Ba2 Ge6 Mg1 N6 O6 [#148] by SevenNet-l3i5 (machine-learned potential) (remark: without LO-TO splitting) → maximum zone-center phonon frequency (no LO-TO splitting) 803 cm^-1
HfV2TiN2 [Pm] by SevenNet-l3i5 (machine-learned potential) (remark: doubtful: it relaxed to a cell whose proportions differ from the given one's by over 8%; without LO-TO splitting) → maximum zone-center phonon frequency (no LO-TO splitting) 524 cm^-1
C2H6O6 [P21/c], at 1.5 GPa by r2SCAN+D3(BJ) (remark: without LO-TO splitting) → maximum zone-center phonon frequency (no LO-TO splitting) 3167 cm^-1; vs experimental value: C2H6O6 (P21/c) at ambient pressure: highest zone-centre phonon = 3498 cm⁻¹ (295 K, polarized infrared reflectance)
NiPtAgCuAl4 [Pmm2] by EAM (force field) (remark: without LO-TO splitting) → maximum zone-center phonon frequency (no LO-TO splitting) 298 cm^-1
Al2 Au2 Cd2 Sr1 [#166] by PET-OMat-S (machine-learned potential) (remark: without LO-TO splitting) → maximum zone-center phonon frequency (no LO-TO splitting) 254 cm^-1
C2 Si1 Zr1 [#115] by vdW-DF2 (remark: without LO-TO splitting) → maximum zone-center phonon frequency (no LO-TO splitting) 690 cm^-1
V3NbFe2 [P4/mmm] by SevenNet-0 (machine-learned potential) (remark: doubtful: it relaxed to a cell whose proportions differ from the given one's by over 8%; without LO-TO splitting) → maximum zone-center phonon frequency (no LO-TO splitting) 294 cm^-1
Ga2 Lu3 Ru1 Zn3 [#189] by GGA-PBEsol (remark: without LO-TO splitting) → maximum zone-center phonon frequency (no LO-TO splitting) 201 cm^-1
P3 Sb1 Si2 Zn2 [#5] by GGA-PBEsol (remark: without LO-TO splitting) → maximum zone-center phonon frequency (no LO-TO splitting) 470 cm^-1
KGdRu2O6 [P4/mmm] by SevenNet-l3i5 (machine-learned potential) (remark: without LO-TO splitting) → maximum zone-center phonon frequency (no LO-TO splitting) 620 cm^-1
Mn3Ga5 [Pmmm] by SevenNet-l3i5 (machine-learned potential) (remark: without LO-TO splitting) → maximum zone-center phonon frequency (no LO-TO splitting) 205 cm^-1
Pb4HgTe5 [I4/mmm] by PET-MAD-S 1.6 (machine-learned potential) (remark: without LO-TO splitting) → maximum zone-center phonon frequency (no LO-TO splitting) 114 cm^-1